Compound & Space group & Case & Functional & Remark & Result & experimental value \\
\hline
MnO₂ (manganese(IV) oxide) & P4₂nm & external pressure of 4 GPa & r²SCAN & - & ΔV/V0 -1.502 % & - \\
Al₂Ru & P3̄m1 & at the lattice parameters of CoAl₂ & SevenNet-0 (machine-learned potential) & - & lowest zone-centre optic mode frequency (negative when imaginary) 164.9 cm-1 & - \\
BiCd₂Br & P6̄m2 & - & PET-OMat-S (machine-learned potential) & without LO-TO splitting & maximum zone-center phonon frequency (no LO-TO splitting) 94 cm-1 & - \\
AgCuAl6 & P4/mmm & +1.6% biaxial strain in the (001) plane & PET-OMAD-S (machine-learned potential) & - & average volume per atom 15.7 Å³/atom & - \\
ordered Sn₀.₅Ge₀.₅S₀.₅Te₀.₅ & Cm & -3% axial strain in the [010] direction & GGA-PBEsol & doubtful: this method may have relaxed the cell to another structure than the given one & average volume per atom 24.8 Å³/atom & - \\
In₃Au & P4/mmm & - & r²SCAN & - & average volume per atom 23.6 Å³/atom & - \\
hcp yttrium & - & - & LDA & - & density of states within about 0.2 eV of the Fermi energy 1.896 states/eV per atom; average electron speed at the Fermi level 2.995 10⁵ m/s & - \\
MnNb2O6 & P42/mnm & +0.8% uniaxial strain along [110] & CHGNet 0.3.0 (machine-learned potential) & - & elastic strain energy 0.453 meV atom⁻¹; uniaxial stress σ (positive in tension) 1.521 GPa & - \\
cubic strontium titanium trioxide & - & under biaxial strain of +1% in the (001) plane, other dimensions fixed & GW (G0W0@PBE) & - & calculated minimum direct band gap 3.501 eV & unstrained SrTiO3 (perovskite, Pm-3m): smallest direct gap 3.75 eV (ellipsometry) \\
Mn₃GaN (manganese gallium nitride) & Pm3̄m & FM & r²SCAN & - & density of states within about 0.4 eV of the Fermi energy 0.845 states/eV per atom; spin polarisation of the electronic states near the Fermi level -22.42 %; largest atomic spin magnetic moment 2.642 μ_B & Mn3GaN (cubic, Pm-3m): ordered moment 2.34 μB (for Mn, 4.2 K) \\
ordered Zr₀.₁₂₅Ti₀.₈₇₅N & C2/m & (001) biaxial strain, ε = -0.5% & AM05 & - & density of states within about 0.4 eV of the Fermi energy 0.397 states/eV per atom & - \\
SnPbLa₂Se₆ & I4/m & - & GGA-PBE & doubtful: the gap is so narrow that the bands may be crossed or inverted & calculated minimum direct band gap 0.369 eV & - \\